DFT results

At the SevenNet-0 (machine-learned potential) level, orthorhombic Ni₅CuPtMn [Pmmm, No. 47] shows a shear modulus (VRH average) of 50.78 GPa, an isotropic Young's modulus in the Voigt–Reuss–Hill (VRH) scheme of 138.9 GPa, a Poisson's ratio (Hill) of 0.368, a longitudinal acoustic velocity (polycrystalline average) of 4.772 km/s, an isotropic aggregate VS of 2.183 km/s and a Debye temperature ΘD from the average sound velocity of 321.5 K.
According to PBE, rhombohedral Al₂GaLuO₆ [R3, No. 146] has a shear modulus (VRH average) of 87.93 GPa, an isotropic Young's modulus in the Voigt–Reuss–Hill (VRH) scheme of 227.3 GPa, an elastic stiffness c11 of 343.6 GPa, an elastic stiffness c12 of 153.3 GPa and an elastic stiffness c13 of 95.15 GPa.
According to r²SCAN, tetragonal barium dioxide has a shear modulus (VRH average) of 39.94 GPa, an isotropic Young's modulus in the Voigt–Reuss–Hill (VRH) scheme of 102.2 GPa, an elastic stiffness c11 of 138.0 GPa, an elastic stiffness c12 of 69.53 GPa and an elastic stiffness c13 of 35.57 GPa.
At the PET-OMat-S (machine-learned potential) level, NbTaO4 [Cmmm] shows a shear modulus (VRH average) of 94.65 GPa, an isotropic Young's modulus in the Voigt–Reuss–Hill (VRH) scheme of 250.0 GPa, a Poisson's ratio (Hill) of 0.320, a longitudinal acoustic velocity (polycrystalline average) of 6.827 km/s, an isotropic aggregate VS of 3.509 km/s and a Debye temperature ΘD from the average sound velocity of 508.8 K.
According to MACE-MPA-0 (machine-learned potential), orthorhombic NiCoPtSi₆ [Imm2, No. 44] has a shear modulus (VRH average) of 37.50 GPa and an isotropic Young's modulus in the Voigt–Reuss–Hill (VRH) scheme of 104.1 GPa.
At the MACE-MPA-0 (machine-learned potential) level, rhombohedral Nb₃TaC₄ [R3̄m, No. 166] shows a shear modulus (VRH average) of 187.1 GPa, an isotropic Young's modulus in the Voigt–Reuss–Hill (VRH) scheme of 475.5 GPa, an elastic stiffness c11 of 583.7 GPa, an elastic stiffness c12 of 208.7 GPa, an elastic stiffness c13 of 244.9 GPa and an elastic stiffness c33 of 547.1 GPa.
According to PBE, tetragonal Ga₂PAs [P4̄m2, No. 115] (constrained to the In₂PAs lattice) (remark: doubtful) has a shear modulus (VRH average) of 28.66 GPa, an isotropic Young's modulus in the Voigt–Reuss–Hill (VRH) scheme of 55.80 GPa, an elastic stiffness c11 of 57.66 GPa, an elastic stiffness c12 of -4.68 GPa, an elastic stiffness c13 of -0.04 GPa and an elastic stiffness c33 of 53.21 GPa.
According to LDA, orthorhombic In₆PAs₃Sb₂ [Pmm2, No. 25] (remark: doubtful) has a shear modulus (VRH average) of 10.33 GPa, an isotropic Young's modulus in the Voigt–Reuss–Hill (VRH) scheme of 29.21 GPa, a Poisson's ratio (Hill) of 0.413, an empirically estimated Vickers hardness of 1.560 GPa, a longitudinal acoustic velocity (polycrystalline average) of 3.513 km/s and an isotropic aggregate VS of 1.351 km/s.
According to PET-MAD-S 1.6 (machine-learned potential), In3AlSb3As [R3m] has a shear modulus (VRH average) of 22.23 GPa, an isotropic Young's modulus in the Voigt–Reuss–Hill (VRH) scheme of 57.75 GPa, an elastic stiffness c11 of 82.55 GPa, an elastic stiffness c12 of 33.70 GPa, an elastic stiffness c13 of 27.84 GPa and an elastic stiffness c33 of 87.07 GPa.
At the EAM (force field) level, Ti2W2NiCu3 [I4mm] (remark: doubtful: it relaxed to a cell whose proportions differ from the given one's by over 8%) shows a shear modulus (VRH average) of 65.53 GPa, an isotropic Young's modulus in the Voigt–Reuss–Hill (VRH) scheme of 173.2 GPa, an elastic stiffness c11 of 285.6 GPa, an elastic stiffness c12 of 81.08 GPa, an elastic stiffness c13 of 135.2 GPa and an elastic stiffness c33 of 188.0 GPa.
As measured, Ti (P63/mmc) has a shear modulus of 43.8 GPa (293 K), a Young's modulus of 120 GPa (hcp), a Poisson's ratio of 0.34 (>99% purity), a longitudinal speed of sound of 5.99 km/s (298 K) and a transverse speed of sound of 3.12 km/s. According to GFN1-xTB (tight binding), α-Ti [P63/mmc] has a shear modulus (VRH average) of 55.96 GPa, an isotropic Young's modulus in the Voigt–Reuss–Hill (VRH) scheme of 149.7 GPa, a structural energy difference ΔE relative to the fcc phase of 12.30 meV/atom, a Poisson's ratio (Hill) of 0.337, a longitudinal acoustic velocity (polycrystalline average) of 7.238 km/s and an isotropic aggregate VS of 3.585 km/s.
At the PBE level, KLiS [P63/mmc] shows a shear modulus (VRH average) of 19.58 GPa, an isotropic Young's modulus in the Voigt–Reuss–Hill (VRH) scheme of 47.34 GPa, an elastic stiffness c11 of 63.62 GPa, an elastic stiffness c12 of 16.78 GPa and an elastic stiffness c13 of 12.94 GPa.
At the SevenNet-l3i5 (machine-learned potential) level, LuYTa2O8 [C2] shows a shear modulus (VRH average) of 68.41 GPa, an isotropic Young's modulus in the Voigt–Reuss–Hill (VRH) scheme of 178.4 GPa, a Poisson's ratio (Hill) of 0.304, a longitudinal acoustic velocity (polycrystalline average) of 5.353 km/s, an isotropic aggregate VS of 2.843 km/s and a Debye temperature ΘD from the average sound velocity of 409.5 K.
In the lab, SiC (phase not stated) shows a shear modulus of 169 GPa (296 K, listed among synthetic fibers). In the lab, SiC (α (mainly 6H), P63mc) shows a Young's modulus of 410 GPa (ceramic, 99.3% dense, sintered with 3700 ppm B, minor graphite). At the GFN1-xTB (tight binding) level, hexagonal carborundum [P6₃/mmc, No. 194] shows a shear modulus (VRH average) of 120.5 GPa, an isotropic Young's modulus in the Voigt–Reuss–Hill (VRH) scheme of 300.5 GPa, an elastic stiffness c11 of 374.9 GPa, an elastic stiffness c12 of 113.8 GPa, an elastic stiffness c13 of 90.68 GPa and an elastic stiffness c33 of 442.1 GPa.
When InAs (F-43m) is measured, the Young's modulus is 76 GPa (polycrystal). When InAs (zincblende, F-43m) is measured, the shear modulus is 31.4 GPa (isotropic polycrystal average). At the WC level, wurtzite InAs [P63mc] shows a shear modulus (VRH average) of 25.59 GPa, an isotropic Young's modulus in the Voigt–Reuss–Hill (VRH) scheme of 66.74 GPa, an elastic stiffness c11 of 93.68 GPa, an elastic stiffness c12 of 43.13 GPa, an elastic stiffness c13 of 31.79 GPa and an elastic stiffness c33 of 110.1 GPa.
According to PBEsol, B1 indium mononitride has a shear modulus (VRH average) of 104.9 GPa, an isotropic Young's modulus in the Voigt–Reuss–Hill (VRH) scheme of 263.2 GPa, an elastic stiffness c11 of 287.9 GPa, an elastic stiffness c12 of 124.9 GPa, an elastic stiffness c44 of 124.1 GPa and a Poisson's ratio (Hill) of 0.255.
At the PBEsol level, trigonal Al₂NP [P3m1, No. 156] shows a shear modulus (VRH average) of 55.20 GPa, an isotropic Young's modulus in the Voigt–Reuss–Hill (VRH) scheme of 143.1 GPa, an elastic stiffness c11 of 184.5 GPa, an elastic stiffness c12 of 82.81 GPa, an elastic stiffness c13 of 66.93 GPa and an elastic stiffness c33 of 256.2 GPa.
At the MACE-MPA-0 (machine-learned potential) level, RhAgCd4 [I4/mmm] shows a shear modulus (VRH average) of 29.27 GPa, an isotropic Young's modulus in the Voigt–Reuss–Hill (VRH) scheme of 75.80 GPa, a Poisson's ratio (Hill) of 0.295, a longitudinal acoustic velocity (polycrystalline average) of 3.569 km/s, an isotropic aggregate VS of 1.926 km/s and a Debye temperature ΘD from the average sound velocity of 224.5 K.
According to rev-vdW-DF2, tetragonal Sn₂TeSe [P4/mmm, No. 123] has a shear modulus (VRH average) of 27.85 GPa, an isotropic Young's modulus in the Voigt–Reuss–Hill (VRH) scheme of 69.50 GPa, an elastic stiffness c11 of 81.57 GPa, an elastic stiffness c12 of 50.30 GPa, an elastic stiffness c13 of 5.46 GPa and an elastic stiffness c33 of 127.7 GPa.
According to PET-OMat-S (machine-learned potential), orthorhombic Ni₂CoCu₃P₃ [Amm2, No. 38] has a shear modulus (VRH average) of 35.45 GPa and an isotropic Young's modulus in the Voigt–Reuss–Hill (VRH) scheme of 99.29 GPa.
At the PBE+D3(BJ) level, monoclinic Ga₂SbBr [Cm, No. 8] shows a shear modulus (VRH average) of 10.72 GPa, an isotropic Young's modulus in the Voigt–Reuss–Hill (VRH) scheme of 26.32 GPa and a Poisson's ratio (Hill) of 0.228.
According to PET-OMat-S (machine-learned potential), tetragonal BiGaCu₂Se₄ [I4̄, No. 82] has a shear modulus (VRH average) of 9.60 GPa, an isotropic Young's modulus in the Voigt–Reuss–Hill (VRH) scheme of 27.17 GPa, an elastic stiffness c11 of 66.33 GPa, an elastic stiffness c12 of 47.23 GPa, an elastic stiffness c13 of 45.31 GPa and an elastic stiffness c33 of 72.32 GPa.
At the Stillinger-Weber (force field) level, orthorhombic HgCdSe₂ [Pmn2₁, No. 31] shows a shear modulus (VRH average) of 24.45 GPa, an isotropic Young's modulus in the Voigt–Reuss–Hill (VRH) scheme of 63.51 GPa, a Poisson's ratio (Hill) of 0.299, a longitudinal acoustic velocity (polycrystalline average) of 3.487 km/s, an isotropic aggregate VS of 1.869 km/s and a Debye temperature ΘD from the average sound velocity of 204.8 K.
At the PET-OMAD-S (machine-learned potential) level, Al4AsPN2 [P-42m] shows a shear modulus (VRH average) of 65.53 GPa, an isotropic Young's modulus in the Voigt–Reuss–Hill (VRH) scheme of 165.3 GPa, an elastic stiffness c11 of 189.6 GPa, an elastic stiffness c12 of 84.58 GPa, an elastic stiffness c13 of 80.17 GPa and an elastic stiffness c33 of 172.7 GPa.
As measured, Zr (P63/mmc) has a shear modulus of 36.4 GPa (α, hcp), a Young's modulus of 94.5 GPa (hcp, average), a C11 of 143.4 GPa (single crystal, ultrasonic), a C12 of 74 GPa (single crystal), a C13 of 65.3 GPa (single crystal, ultrasonic) and a C33 of 165 GPa (hcp, single crystal). According to ADP (force field), alpha-zirconium has a shear modulus (VRH average) of 13.49 GPa, an isotropic Young's modulus in the Voigt–Reuss–Hill (VRH) scheme of 38.72 GPa, an elastic stiffness c11 of 152.2 GPa, an elastic stiffness c12 of 131.1 GPa, an elastic stiffness c13 of 64.62 GPa and an elastic stiffness c33 of 112.0 GPa.
According to PET-OMat-S (machine-learned potential), hexagonal RuMoSi [P6̄2m, No. 189] has a shear modulus (VRH average) of 103.3 GPa, an isotropic Young's modulus in the Voigt–Reuss–Hill (VRH) scheme of 271.2 GPa, an elastic stiffness c11 of 401.7 GPa, an elastic stiffness c12 of 158.9 GPa, an elastic stiffness c13 of 180.6 GPa and an elastic stiffness c33 of 333.9 GPa.
In the lab, unstrained PbS (Fm-3m) shows a shear modulus of 27.9 GPa (isotropic average of measured elastic constants), a Young's modulus of 68.95 GPa (polycrystal, resonant ultrasound spectroscopy), a C44 of 23 GPa (300 K) and a Poisson's ratio of 0.27 (295 K, Voigt-Reuss-Hill average of measured elastic constants). In the lab, unstrained PbS (galena, Fm-3m) shows a C12 of 29.8 GPa (single crystal, 298 K). In the lab, unstrained PbS (rock salt, Fm-3m) shows a C11 of 127 GPa (300 K). At the SevenNet-0 (machine-learned potential) level, cubic lead sulphide [Fm3̄m, No. 225] (constrained to the PbSe lattice) shows a shear modulus (VRH average) of 17.89 GPa, an isotropic Young's modulus in the Voigt–Reuss–Hill (VRH) scheme of 45.54 GPa, an elastic stiffness c11 of 67.70 GPa, an elastic stiffness c12 of 16.15 GPa, an elastic stiffness c44 of 13.97 GPa and a Poisson's ratio (Hill) of 0.272.
At the PBEsol level, trigonal GaIn₂P₂As [P3m1, No. 156] (constrained to the In₂GaP₂Sb lattice) shows a shear modulus (VRH average) of 33.02 GPa, an isotropic Young's modulus in the Voigt–Reuss–Hill (VRH) scheme of 80.09 GPa, an elastic stiffness c11 of 95.14 GPa, an elastic stiffness c12 of 24.72 GPa, an elastic stiffness c13 of 18.65 GPa and an elastic stiffness c33 of 103.7 GPa.
At the MACE-MPA-0 (machine-learned potential) level, orthorhombic Sn₂CdO₅ [Cmcm, No. 63] shows a shear modulus (VRH average) of 35.11 GPa, an isotropic Young's modulus in the Voigt–Reuss–Hill (VRH) scheme of 96.64 GPa, a Poisson's ratio (Hill) of 0.376, a longitudinal acoustic velocity (polycrystalline average) of 5.384 km/s, an isotropic aggregate VS of 2.400 km/s and a Debye temperature ΘD from the average sound velocity of 329.6 K.
According to MACE-MPA-0 (machine-learned potential), rhombohedral ZrHfAl₄C₅ [R3m, No. 160] has a shear modulus (VRH average) of 111.8 GPa, an isotropic Young's modulus in the Voigt–Reuss–Hill (VRH) scheme of 281.3 GPa, an elastic stiffness c11 of 365.5 GPa, an elastic stiffness c12 of 142.6 GPa, an elastic stiffness c13 of 98.24 GPa and an elastic stiffness c33 of 340.8 GPa.
In the lab, Cu0.5Ti0.5 (alloy, amorphous) shows a Debye temperature of 326 K (calorimetric, melt-spun ribbon, from low-temperature T^3 term, pulse calorimetry). In the lab, CuTi (amorphous) shows a Young's modulus of 96.7 GPa (293 K) and a Poisson's ratio of 0.36 (293 K). At the MACE-MPA-0 (machine-learned potential) level, orthorhombic CuTi [Pmma, No. 51] (remark: doubtful: the cell is unstable against strain in DFT) shows a shear modulus (VRH average) of 29.81 GPa, an isotropic Young's modulus in the Voigt–Reuss–Hill (VRH) scheme of 82.62 GPa, a Poisson's ratio (Hill) of 0.386, a longitudinal acoustic velocity (polycrystalline average) of 4.999 km/s, an isotropic aggregate VS of 2.155 km/s and a Debye temperature ΘD from the average sound velocity of 297.9 K.
At the MACE-MPA-0 (machine-learned potential) level, rhombohedral IrMo [R3̄m, No. 166] shows a shear modulus (VRH average) of 139.3 GPa, an isotropic Young's modulus in the Voigt–Reuss–Hill (VRH) scheme of 362.1 GPa, an elastic stiffness c11 of 484.9 GPa, an elastic stiffness c12 of 212.3 GPa, an elastic stiffness c13 of 189.4 GPa and an elastic stiffness c33 of 553.5 GPa.